DFT results

Task: estimate the r2SCAN result for ZrAsTe (space group Immm, no. 71).
Answer: formation enthalpy -1.00 eV per atom

Task: estimate the r2SCAN+rVV10 result for Cs₂NaLuCl₆ (space group P3̄m1, no. 164).
Answer: formation enthalpy -2.48 eV per atom
When Cs2NaLuCl6 (ideal cryolite (elpasolite), cubic, Fm-3m) is measured, the formation enthalpy is -2390 kJ/mol (single crystal, 298 K, solution calorimetry with thermochemical cycle).

Task: estimate the PBE result for K₂YIO₆ (space group Fm3̄m, no. 225).
Answer: formation enthalpy -1.67 eV per atom

Task: estimate the PBE result for 1T-titanium ditelluride.
Answer: formation enthalpy -0.70 eV per atom
Experiment gives it a formation enthalpy of -50.9 kcal/mol.

Q: What does PBE give for MnCo6ZnH2 (space group Fm-3m)?
A: The formation enthalpy is 0.06 eV per atom.

Q: What does r2SCAN+rVV10 give for K2Zn3SiAs4 (space group C222)?
A: The formation enthalpy is -0.44 eV per atom.

Task: estimate the r2SCAN+rVV10 result for hexagonal BC₃ (space group P6₃/mmc, no. 194).
Answer: formation enthalpy 0.20 eV per atom

Q: What does HSE06 give for rock-salt ZrN (space group Fm-3m)?
A: The formation enthalpy is -1.85 eV per atom.
Measurements on it find a formation enthalpy of -365.3 kJ/mol (298.15 K).

Task: estimate the r2SCAN result for Y₂Pt₃Al₂ (space group Pbam, no. 55).
Answer: formation enthalpy -1.20 eV per atom

Task: estimate the r2SCAN+rVV10 result for LiFeBr₄ (space group P2₁/c, no. 14).
Answer: formation enthalpy -1.03 eV per atom

Q: What does PBE give for La₂InCrO₆ (space group P2₁/c, no. 14)?
A: The formation enthalpy is -2.60 eV per atom.

Q: What does r2SCAN give for GdPtHg (space group P6̄2m, no. 189)?
A: The formation enthalpy is -0.90 eV per atom.

Q: What does r2SCAN give for K₂NiCr₉S₁₆ (space group P1̄, no. 2)?
A: The formation enthalpy is -1.08 eV per atom.

Task: estimate the HSE06 result for ferric vanadate (space group Cc, no. 9).
Answer: formation enthalpy -2.04 eV per atom
In experiments on FeVO4 (P-1), the formation enthalpy is -277.72 kcal/mol (298 K).

Task: estimate the r2SCAN result for TlPF6 (space group R-3).
Answer: formation enthalpy -2.71 eV per atom

Task: estimate the r2SCAN result for CaCuSn (space group Imm2).
Answer: formation enthalpy -0.50 eV per atom